DFT results

We ran r2SCANh on beta-brass (CuZn) in No. 221 and found that its single-crystal elastic constant C33 is 144 GPa, its single-crystal elastic constant C44 is 101 GPa and its single-crystal elastic constant C66 is 101 GPa. In the lab, CuZn (Pm-3m) shows a C44 of 82.4 GPa (298 K, adiabatic).
When wurtzite cadmium selenide in No. 186 is calculated with BEEF-vdW, with its ensemble's spread, the formation energy from the elements is -0.63 eV per atom. Measurements on it find a formation enthalpy of -136.1 kJ/mol (298 K).
We ran HSEsol on CsPbI2Br in No. 62 and found that its atomic volume is 44.0 Å^3/atom. In the lab, CsPbI2Br (P21/m) shows a volume of 48.16 Å³/atom (295 K, diffraction).
We ran r2SCAN+D4 on Mg10Si3O14(OH)4 in Pnn2 and found that its bulk modulus B0 is 155 GPa. Experiment gives Mg10Si3O14(OH)4 (superhydrous phase B, Pnnm) a bulk modulus of 142.6 GPa (300 K, pressure derivative 5.8, quartz pressure standard, diamond anvil cell compression).
We ran r2SCAN+D4 on TbB4 in P4/mbm and found that its cell length a is 7.091 Å and its length of lattice vector c is 4.011 Å. In experiments on TbB4 (P4/mbm), a = 7.119, c = 4.029 Å (295 K, synchrotron powder XRD).
When RbPSe6 in No. 29 is calculated with vdW-DF2, the cell length a is 12.550 Å, the b lattice parameter is 7.020 Å and the length of lattice vector c is 11.837 Å. As measured, it has a = 11.776, b = 6.858, c = 11.46 Å (293 K, diffraction, on the paper's own axes).
When yttrium tetraboride in No. 127 is calculated with r2SCAN, the cohesion energy is 6.44 eV per atom.
When β-triniobium octabromide is calculated with PBE, the formation energy from the elements is -0.95 eV per atom.
We ran r2SCAN on B6O in R-3m and found that its cell length a is 5.372 Å and its length of lattice vector c is 12.280 Å. Experiment gives it a = 5.374, c = 12.331 Å (diffraction).
When molybdenum oxydichloride in No. 12 is calculated with r2SCAN+D3 (remark: in its own antiferromagnetic order), the magnetic moment is 0.00 μB per atom.
When FeSi2 in Cmce is calculated with vdW-DF2, the vL is 7.79 km s⁻¹, the shear sound velocity is 4.74 km s⁻¹ and the ΘD is 658 K. Experimentally, it has a Debye temperature of 630 K (0 K, calorimetric, heat capacity).
When lanthanum calcium oxyborate in No. 8 is calculated with BLYP, the bulk modulus B0 is 88 GPa.
We ran revPBE on LiCrGe2O6 in No. 14 and found that its calculated min. direct gap is 1.62 eV.
When perovskite praseodymium scandate is calculated with revPBE, the ε∞ is 4.90.
When Zr3Al in No. 221 is calculated with r2SCAN, the isotropic Poisson ratio ν is 0.257, the single-crystal elastic constant C12 is 76.7 GPa, the single-crystal elastic constant C13 is 76.7 GPa, the single-crystal elastic constant C44 is 79.2 GPa and the single-crystal elastic constant C66 is 79.2 GPa.
When inverse spinel magnesium indium sulfide in No. 74 is calculated with vdW-DF2, the formation energy from the elements is -0.92 eV per atom.
We ran RPBE on chalcopyrite zinc germanium phosphide in No. 122 and found that its single-crystal elastic constant C33 is 112 GPa, its single-crystal elastic constant C44 is 60.2 GPa and its single-crystal elastic constant C66 is 58.8 GPa.
We ran r2SCAN on cubic perovskite strontium germanate and found that its calculated min. direct gap is 1.64 eV. When it is measured, the smallest direct gap is 3.5 eV (cubic perovskite).
We ran HSE06 on TiMn2 in P63/mmc and found that its atomic volume is 16.7 Å^3/atom. In experiments on TiMn2 (P63/mmc), the volume is 13.38 Å³/atom (diffraction).
We ran revTPSS on alpha-sodium hexafluoroaluminate and found that its atomic volume is 12.1 Å^3/atom. Experiment gives it a volume of 11.75 Å³/atom (diffraction).
When Tl2TeI6 in No. 14 is calculated with rVV10, the cell length a is 7.789 Å, the b lattice parameter is 8.315 Å, the length of lattice vector c is 13.716 Å and the crystallographic angle β is 123.72 degrees. Experimentally, it has a = 7.765, b = 8.174, c = 13.756 Å (X-ray powder diffraction, on the paper's own axes).
When beta-NaFeO2-type lithium gallium selenide is calculated with r2SCANh, the calculated min. direct gap is 3.33 eV. As measured, it has a band gap of 3.65 eV (single crystal, 298 K).
When Ti2AlC MAX phase in No. 194 is calculated with r2SCAN+D4, the single-crystal elastic constant C33 is 298 GPa, the single-crystal elastic constant C44 is 121 GPa and the single-crystal elastic constant C66 is 131 GPa.
When Pb2NbO2(SeO3)2Cl in No. 4 (geometry optimized with r2SCAN) is calculated with G₀W₀@HSE06, the calculated min. direct gap is 4.81 eV.